Simulation summary

Measurements on unstrained CaGe2O5 (P-1) find a volume of 11.35 Å³/atom (diffraction). Calculations on CaGe2O5 in P-1 (+1% biaxial strain in the (010) plane) with r2SCAN yield a volume of 11.6 Å³ per atom. With rev-vdW-DF2, we obtain for RbInBiH in P3m1 an elastic constant C44 of 12.84 GPa, a Poisson's ratio (Hill average) of 0.249, a longitudinal speed of sound in a polycrystal of 2.510 km/s, a transverse speed of sound in a polycrystal of 1.452 km/s and an elastic Debye temperature of 152.9 K. With HSE06, we obtain for ZnBiAsO5 in P-1 a theoretical band gap of 4.68 eV. Calculations on Zr2W3Ni in C2 (at 8 GPa) with r2SCAN yield a density of states within about 0.2 eV of the Fermi level of 0.892 states/eV per atom. With r2SCAN, we obtain for Sn3Cd3Se5Te in P4mm (on the lattice of Sn3Ge3Se5Te) a mean distance to the nearest neighbour of 2.853 Å and a mean distance from the Cd site to its 6 nearest neighbours of 2.956 Å. Calculations on C4H6Se4 in P2_1/c with r²SCAN+D3(BJ) yield a mean distance to the nearest neighbour of 1.354 Å and a mean distance from the Se site to its first shell of neighbours of 1.892 Å. With r2SCAN, we obtain for Cu3ZnAl2 in Imma (-3.6% biaxial strain in the (001) plane) a lattice constant a of 3.983 Å, a lattice constant b of 5.737 Å, a lattice constant c of 12.71 Å, a density of 7.088 g/cm³, a mean distance to the nearest neighbour of 2.450 Å and a shortest distance from Zn to its first shell of neighbours of 2.467 Å. With PBEsol, we obtain for YAlGeO5 in Pbam (+3% biaxial strain in the (010) plane) a mean electron mass of 0.42 electron masses. With HSE06, we obtain for Cu2CdSiS2Se2 in C2 a mean electron mass of 0.18 electron masses. With ωB97X, we obtain for OsO4 in C2/c (at 1.5 GPa) an onset of strong absorption (10 per μm) of 9.583 eV, a reflectance at 589 nm of 8.571 %, a refractive index at 589 nm of 1.828, an extinction coefficient at 589 nm of 0.000, a refractive index at 193 nm of 2.021 and an extinction coefficient at 193 nm of 0.000. Calculations on Ti6CoPt in I4/mmm (+2% biaxial strain in the (001) plane) with HSE06 yield a theoretical band gap of 0.00 eV. Calculations on Co4FePtNi12 in P-1 (+1% uniaxial strain along [100]) with EAM (force field) yield a volume of 11.1 Å³ per atom. With r2SCAN, we obtain for Pd4Cd5 in C2/m a density of states within about 0.2 eV of the Fermi level of 0.304 states/eV per atom. Calculations on CoNi8 in I4/mmm with EAM (force field) yield a lowest optical phonon at the zone centre (negative if imaginary) of 176.0 cm⁻¹. With PET-OMAD-S (machine-learned potential), we obtain for Sc6C in P-31m a shear modulus (Hill average) of 26.59 GPa, a Young's modulus (Hill average) of 67.91 GPa, an elastic constant C11 of 99.22 GPa, an elastic constant C12 of 30.85 GPa, an elastic constant C13 of 23.71 GPa and an elastic constant C33 of 101.5 GPa. With HSE06, we obtain for Cu2InAlS2Se2 in P1 (at 3 GPa) a lattice constant a of 5.509 Å, a lattice constant b of 5.513 Å, a lattice constant c of 6.708 Å, a density of 4.900 g/cm³, a mean distance to the nearest neighbour of 2.317 Å and a shortest distance from Al to its first shell of neighbours of 2.250 Å. With LAK, we obtain for cubic BaVO3 (-3% uniaxial strain along [111]) (remark: doubtful) a largest spin moment on one atom of 1.056 μB. Calculations on Ba2WCuO6 in I4/mmm (+2% biaxial strain in the (001) plane) with PBEsol yield a density of states within about 0.2 eV of the Fermi level of 0.209 states/eV per atom, a spin polarisation near the Fermi level of -82.88 %, a largest spin moment on one atom of 0.615 μB, an energy relative to the unstrained cell of 1.317 meV/atom and a mean in-plane stress, positive in tension of 0.117 GPa. With PBEsol, we obtain for MoFeIr2 in P4/mmm (-2.4% uniaxial strain along [001]) a volume of 13.2 Å³ per atom. With r2SCAN, we obtain for Ta6WMo in I4/mmm (+1% biaxial strain in the (110) plane) a lattice constant a of 4.601 Å, a lattice constant c of 13.29 Å, a density of 16.13 g/cm³, a mean distance to the nearest neighbour of 2.815 Å, a shortest distance from Mo to its first shell of neighbours of 2.797 Å and a longest distance from Mo to its first shell of neighbours of 2.797 Å. Calculations on Fe3SnTe2 in P6_3/mmc with rVV10 yield a volume of 21.6 Å³ per atom. With rVV10, we obtain for C16H8Br8GaS4Se8 in C2/c a density of states within about 0.4 eV of the Fermi level of 0.073 states/eV per atom. With r²SCAN+rVV10, we obtain for C18H4F4N4S4 in P-1 (at 3 GPa) a hole mass (harmonic mean over directions) of 1.252 m_e. Calculations on Cu2HgSnTe4 in Aem2 with HSE06 yield a theoretical band gap of 0.47 eV.